Experimentally, BaCoOS (orthorhombic, BaZnSO type, Cmcm) has an ordered moment of 2.75 μB (for Co, neutron powder diffraction).
Q: What does PBEsol+SOC give for BaCoOS (space group P2_1/m, #11)?
A: The maximum spin magnetic moment on a single atom is 2.013 Bohr magnetons and the highest atom-resolved orbital moment mL in absolute value is 0.188 Bohr magnetons.

Q: What does MN15-L give for Fr2I5MoO (space group I4mm, #107) (remark: not the ground state)?
A: The maximum spin magnetic moment on a single atom is 1.068 Bohr magnetons.

Task: estimate the r²SCAN+rVV10 result for AgBiCr2F8 (space group I422, #97).
Answer: maximum spin magnetic moment on a single atom 3.250 Bohr magnetons

Q: What does PBEsol give for AgInMn2Te4 (space group I-42m, #121) (under biaxial strain of +1.5% in the (001) plane, other dimensions fixed)?
A: The maximum spin magnetic moment on a single atom is 4.156 Bohr magnetons, the strain energy is 3.856 meV atom⁻¹ and the ⟨σ∥⟩ (tension positive) is 1.298 GPa.

Task: estimate the r²SCAN+rVV10 result for BaCu3O4 (space group Cmmm, #65).
Answer: maximum spin magnetic moment on a single atom 0.568 Bohr magnetons

Task: estimate the PBEsol+SOC result for MnScAlS2Se2 (space group P1).
Answer: maximum spin magnetic moment on a single atom 4.247 Bohr magnetons and highest atom-resolved orbital moment mL in absolute value 0.009 Bohr magnetons

Q: What does TASK give for Cl3Cu (space group C2/m, #12) (remark: not the ground state)?
A: The maximum spin magnetic moment on a single atom is 0.797 Bohr magnetons.

Q: What does HSE06 give for CrSbF6 (space group R-3) (+4.5% shear strain between [1-100] and [0001])?
A: The maximum spin magnetic moment on a single atom is 2.594 Bohr magnetons, the strain energy is 3.147 meV atom⁻¹ and the shearing stress is 1.489 GPa.